When the (01-12) surface of β-DyAl3 (R-3m) is calculated with r2SCAN meta-GGA, the surface energy σ is 1.30 J/m^2.

When BaPbF6 (R-3m) is calculated with r2SCAN meta-GGA, the V/N is 15.8 Å³/atom. In the lab, it shows a volume of 15.08 Å³/atom (diffraction).

When a neutral N vacancy in MgZr3N4 (I4/mmm) is calculated with r2SCAN meta-GGA, the vacancy-induced Δμ_tot is 0.00 μ_B.

We ran DFT (PBEsol) on the (001) surface of orthorhombic Ge5Ti6 (Ibam) and found that its E_vac − EF is 3.62 eV.

We ran r2SCAN meta-GGA on La4Ga6O15 (Ima2) and found that its hole polaron level depth (ε_pol − E_VBM) is 2.36 eV and its EST(h⁺) is 1.12 eV.

When Ca2PtN2 (I4/mmm) is calculated with HSE06 hybrid DFT, the calculated energy gap is 1.01 eV.

When rhombohedral AlZn3Zr2 (R-3m) is calculated with r2SCAN+rVV10, the rigidity modulus is 77 GPa and the Young's modulus is 190 GPa.

When monoclinic Ca4Cl5N (C2/m) is calculated with r2SCAN+rVV10, the hole polaron level depth (ε_pol − E_VBM) is 1.51 eV and the EST(h⁺) is 0.659 eV.

We ran r2SCAN+rVV10 on trigonal GaGeHSr (P3m1) and found that its V/N is 18.9 Å³/atom.

When the (010) surface of Ti4Ta2Nb5 (P-1) is calculated with r2SCAN meta-GGA, the surface energy σ is 2.20 J/m^2.

When hexagonal Cu4Ge2Zr3 (P-62m) is calculated with r2SCAN meta-GGA, the rigidity modulus is 79 GPa and the Young's modulus is 200 GPa.

We ran r2SCAN+rVV10 on InAl2N3 (Cmc21) and found that its net magnetization is 0.00 Bohr magnetons per atom.

When MgMnTi2O6 (R3) is calculated with HSE06 hybrid DFT, the maximum local moment m_max is 4.16 μ_B, the volume magnetization μ0M is 0.00 T and the energy of the lowest non-ferromagnetic order relative to the ferromagnetic state is -3 meV per magnetic atom.

When monoclinic CdSe3Zn2 (Cc) (face: (0 1 0), atoms: as cut) is calculated with a search for surface states (r2SCAN+rVV10), the calculated energy range of the band gap covered by surface states is 0.16 eV, the calculated extent of occupied surface states into the band gap is 0.00 eV and the calculated extension of empty surface states into the gap from the conduction band edge is 0.16 eV.

We ran r2SCAN+U on K2Ni2TeO6 (C2/m) and found that its net magnetization is 0.00 Bohr magnetons per atom.

When the point defect C_i in monoclinic Cd5O6Zn (C2/m) is calculated with r2SCAN meta-GGA, the lattice volume expansion due to a single carbon interstitial is 29.1 Å^3 and the net cell magnetic moment change ΔM for one added C atom is 0.00 μ_B.

When Lu8FeGe3O20 (P1) is calculated with HSEsol, the net magnetization is 0.00 Bohr magnetons per atom.

When MgHgSe2 (P-4m2) is calculated with r2SCAN+rVV10, the calculated energy gap is 1.03 eV.

We ran r2SCAN meta-GGA on orthorhombic potassium metatitanate (Cmcm) and found that its rigidity modulus is 28 GPa and its Young's modulus is 73 GPa.

We ran r2SCAN meta-GGA on tetragonal OPd30Th8Zn2 (P4/mmm) (non-spin-polarized) and found that its ΔHf is -0.79 eV/atom.

When the (010) surface of orthorhombic BaPd5Sn3 (Cmcm) is calculated with r2SCAN meta-GGA, the E_vac − EF is 3.68 eV.

We ran r2SCAN meta-GGA on tetragonal AlInP2 (P-4m2) and found that its ρ_calc is 3.68 g/cm3, its E_hull (compound itself excluded from the hull) is 14 meV atom⁻¹ and its cohesive energy (E_coh) is 3.74 eV/atom.

When the (111) surface of orthorhombic H5LaMg (Cmcm) is calculated with r2SCAN meta-GGA, the electron affinity χ from a semilocal functional is 2.81 eV and the ionization potential (semilocal DFT) is 4.92 eV.

We ran r2SCAN meta-GGA on CaTm2O4 (Cmcm) and found that its V/N is 13.4 Å³/atom.